| crystal | space group | case | functional | remark | result | lab value |
|---|---|---|---|---|---|---|
| Mg3ZnO4 | No. 156 | +3% biaxial strain in the (11-20) plane, other dimensions held | GGA-PBEsol | - | effective mass of electrons 0.29 m₀ | - |
| GaVC2 | No. 186 | - | GGA-PBEsol | - | lowest zone-center optical phonon frequency (negative if imaginary) 82.01 1/cm | - |
| cubic ZrO2 | Fm-3m | at 9 GPa | GGA-PBEsol | - | cell volume per atom 10.5 A^3/atom | ZrO2 (Fm-3m) at ambient pressure: volume 10.99 Å³/atom (diffraction) |
| Ag2Bi | P6/mmm | - | PET-OMAD-S (machine-learned potential) | - | bulk modulus 81 GPa | - |
| ScAl3O6 | R3 | on the lattice of GaAl3O6 | GGA-PBEsol | - | mean distance to the closest neighbouring atom 1.859 Å; average distance from the Sc site to its 6 nearest neighbors 2.083 Å | - |
| ZnB4Sn | Pmmm | at 16 GPa | PET-MAD-S 1.6 (machine-learned potential) | - | cell volume per atom 9.8 A^3/atom | - |
| PtNi3 | No. 10 | - | GGA-PBEsol | - | density of electronic states g(E) within roughly 0.2 eV on either side of the Fermi level 1.457 states/eV per atom; average electron speed at the Fermi level 2.691 10⁵ m/s; spin polarization near EF -55.93 %; maximum site-projected spin moment 0.718 μ_B | - |
| zinc-blende AlAs | F-43m | on the lattice of GaAs | GW (G₀W₀@PBE) | - | computed minimum direct band gap 3.054 eV | unstrained AlAs (F-43m): smallest direct gap 2.9 eV (300 K) |
| TiSi3O8 | No. 12 | - | GGA-PBE | - | cell parameter a 8.640 Å; b 5.555 Å; c 4.343 Å; density ρ 4.145 g/cm³; mean distance to the closest neighbouring atom 1.799 Å; β angle of the conventional unit cell 90.84 degrees | - |
| MgCdZn2O4 | No. 156 | - | HSE06@PBE | - | computed minimum direct band gap 1.916 eV | - |
| GeSi3O8 | Immm | - | HSE06 | - | computed minimum direct band gap 5.427 eV | - |
| MgCAg3 | No. 221 | - | RPBE | - | cell volume per atom 17.0 A^3/atom | - |
| WMoN2 | P-3m1 | - | GGA-PBE | without LO-TO splitting | maximum zone-center phonon frequency (no LO-TO splitting) 602 1/cm | - |
| ilmenite-type LiNbO3 | - | - | PET-OMAD-S (machine-learned potential) | - | lowest zone-center optical phonon frequency (negative if imaginary) 156.8 1/cm | - |
| PbGeCSi | P3m1 | -2.4% biaxial strain in the (0001) plane | GGA-PBEsol | - | (0001) out-of-plane strain 0.990 % | - |
| CsScMoWO8 | No. 156 | - | RPBE | - | ΔEf -2.43 eV/atom | - |
| Cd3Zn3S5Se | No. 25 | at 8 GPa | PET-MAD-S 1.6 (machine-learned potential) | - | cell volume per atom 17.3 A^3/atom | - |
| ZnCd3O4 | P-43m | +2.25% uniaxial strain along [001], other dimensions held | r²SCAN | - | strain-induced change in total energy 2.919 meV atom⁻¹; σ (uniaxial, tension positive) 2.882 GPa | - |
| CaSb2Co2O7 | No. 5 | - | PBE+U | - | maximum site-projected spin moment 2.920 μ_B | - |
| PbSi7C8 | No. 156 | at 5 GPa | r²SCAN | without LO-TO splitting | maximum zone-center phonon frequency (no LO-TO splitting) 980 1/cm | - |
| B2AlP2As | No. 156 | +2.4% uniaxial strain along [0001] | GGA-PBEsol | - | strain-induced change in total energy 7.338 meV atom⁻¹; σ (uniaxial, tension positive) 6.488 GPa | - |
| vacancy-ordered double perovskite Rb2PtI6 | - | +1.5% biaxial strain in the (001) plane | HSE06 | - | computed VBM–CBM gap 1.18 eV | unstrained Rb2PtI6 (Fm-3m): band gap 1.33 eV (powder) |
| beta′-AgZn | No. 221 | - | PBE+D3(BJ) | - | second-order elastic constant C44 69.55 GPa; Hill-averaged Poisson ratio 0.380 | C44 54.8 GPa (ultrasonic pulse-echo data of Matsuo 1980) |
| Mg3Cd3Zn2S8 | No. 12 | at 4.5 GPa | GGA-PBE | - | mh* (harmonic average over directions) 0.528 m₀ | - |